[PBEsol] In2B2NAs3 (Amm2): volume = 18 Å³/atom
[PBEsol] Ca2CdPt4Ge3 (P-4m2): volume = 19 Å³/atom
[MEAM (force field)] FeCo2Ni (I-4m2), -1.6% biaxial strain in the (001) plane: volume = 11 Å³/atom
[PBEsol] In5N2As2Sb (R3m), -1% uniaxial strain along [0001]: volume = 24 Å³/atom
[r2SCAN] Nb6MoMn (Pmmm): volume = 17 Å³/atom
[r2SCAN] Ga3B2N4Sb (Cm): volume = 14 Å³/atom
[optB88-vdW] RuPtNi4Si6 (Pmm2): volume = 13 Å³/atom
[PBEsol] Li2SrNb2O7 (I4/mmm), -1% biaxial strain in the (001) plane: volume = 12 Å³/atom [lab value: unstrained Li2SrNb2O7 (I4/mmm): volume = 11.76 Å³/atom (diffraction)]
[r2SCAN-L] MgCd3Ti4Bi4 (Amm2): volume = 23 Å³/atom
[HISS] NiRuCu3 (Imm2): volume = 12 Å³/atom
[PET-OMAD-S (machine-learned potential)] WTa2Mo2C5 (R3m): volume = 10 Å³/atom
[PBEsol] GeSi13 (Cm), at 1.5 GPa: volume = 20 Å³/atom
[r2SCAN] BeMg7S6Se2 (P3m1): volume = 22 Å³/atom
[r2SCAN+rVV10] Hf6NiBi2 (P-62m): volume = 21 Å³/atom
[PET-OMat-S (machine-learned potential)] Ag2SnSe2Te (Cmc2_1), at 0.5 GPa: volume = 30 Å³/atom
[r2SCAN] Ga3AlPAs3 (Pmm2): volume = 22 Å³/atom